Calculated properties

Crystal	Space group	experiment	Functional	Volume per atom [Å³/atom]
Si3N4	Pnma	Si3N4 (P63/m): volume 10.42 Å³/atom (diffraction)	r2SCAN	10.2
La₃CdO	Pm-3m, cubic	-	r2SCAN	26.3